## CdMg<sub>3</sub>SeTe<sub>3</sub> (No. 25), neutral magnesium vacancy (VMg) (next to 4 Te), 32-atom supercell
PBE0 results
theoretical widest gap near the Fermi level: 1.758 eV
theoretical gap between filled and empty levels: 0.843 eV
largest spin moment on one atom: 0.321 μB

## CaCoNiAs<sub>2</sub>(100) (No. 119), thickness t = 8.0 Å
DFT-PBEsol results
mean distance to the nearest neighbour: 2.394 Å
distance between the film's outermost nuclei: 6.703 Å
shortest distance between two atoms: 2.227 Å

## Ge<sub>3</sub>Si<sub>7</sub> (No. 1), germanium-site bismuth (BiGe) (site 3 of 3), substitution level 1/9
DFT-PBE results
remark: doubtful: the k-points may have missed a band edge, or a crossing of bands
theoretical widest gap near the Fermi level: 0.318 eV
theoretical gap between filled and empty levels: 0.000 eV
experiment: Si0.70Ge0.30 (alloy, amorphous): optical gap = 1.5 eV (film, hydrogenated (a-Si1-xGex:H))

## GeTiO<sub>3</sub> (No. 148)
WC results
remark: doubtful: it includes the strain energy of another functional's geometry
formation energy: -2.33 eV per atom

## LaSbTe(001) (No. 129), thickness t = 9.4 Å
optB88-vdW results
remark: doubtful
work function: 5.43 eV

## Ca<sub>2</sub>N (No. 166)
DFT-PBEsol results
lattice constant a: 3.557 Å
lattice constant c: 19.05 Å
density: 2.247 g/cm³
mean distance to the nearest neighbour: 2.401 Å
shortest distance between two atoms: 2.401 Å
experiment: a = 3.62 Å

## Ga<sub>2</sub>AlInO<sub>6</sub> (No. 146), gallium-site silicon (SiGa) (site 2 of 2), substitution level 1/8
PBE+D3 results
theoretical widest gap near the Fermi level: 2.476 eV
theoretical gap between filled and empty levels: 0.000 eV

## HfZrO<sub>4</sub> (No. 7)
DFT-PBE results
energy of mixing from HfO2 and ZrO2 in the P21/c structure: 0.922 meV/atom

## Ge<sub>2</sub>Sb<sub>2</sub>Te<sub>5</sub>(010) (No. 8), thickness t = 6.1 Å
DFT (LDA) results
electron affinity: 4.13 eV

## Li<sub>2</sub>Au<sub>3</sub>Sn(010) (No. 12), thickness t = 8.4 Å
DFT-PBE results
surface energy: 0.64 J/m²

## CuHf2Sb3 (P-4m2), Pt substituting for Cu, 1 in 4
DFT-PBE results
lattice constant a: 3.930 Å
lattice constant c: 8.565 Å
mean distance from the doped site to its 8 nearest neighbours: 2.878 Å
change in volume per atom: 0.424 %

## ZrPtSe4, sheet
PBE0@PBE results
ionization energy: 6.27 eV